According to rev-vdW-DF2, rock salt LaTe has a Hill-averaged Poisson ratio of 0.350, a speed of sound (longitudinal, polycrystalline) of 3.627 km s⁻¹, an aggregate shear-wave velocity V_S of 1.740 km s⁻¹ and a Debye temperature from elastic constants of 179.6 K. As measured, it has a Debye temperature of 175 K (NaCl type, calorimetric, from specific heat at helium temperatures).

At the TASK level, Co2TiO4 in Imma (remark: not the ground state) shows a maximum atom-resolved spin moment of 2.717 Bohr magnetons. When Co2TiO4 (alloy, Fd-3m) is measured, the ordered moment is 2.11 μB (for Co, 1.6 K, neutron powder diffraction).

At the r2SCAN+SOC level, the (100) surface of BaPtGa in P4/nmm (11.6 Å film) (remark: doubtful: it includes the strain energy of another functional's geometry) shows a surface energy σ of 0.68 J m-2.

According to WC, ZrMoGe in Pnma (remark: doubtful: it includes the strain energy of another functional's geometry) has a formation energy from the elements of -0.64 eV/atom.

According to HSE, a (100) slab of orthorhombic TiTaMo4 in Cmmm, No. 65 (d_slab = 6.7 Å) has a calculated energy gap of 0.00 eV.

At the HISS level, orthorhombic Sc3Ge4 in Cmcm, No. 63 shows an electronic density of states near the Fermi level (within about 0.4 eV) of 0.253 states/eV per atom.

At the GGA-PBEsol level, Mg(Sn) in trigonal Ca3Al4Sn2 in P31m, No. 157 (substitution level 1/6) shows an electronic density of states near the Fermi level (within about 0.4 eV) of 0.390 states/eV per atom.

According to SevenNet-0 (machine-learned potential), Sc(Y) (next to 3 Bi, 2 Ga and 10 Y) in hexagonal Y10Ga3Bi3 in P-62m, No. 189 (substitution level 1/20) has a substitution energy of 0.23 eV.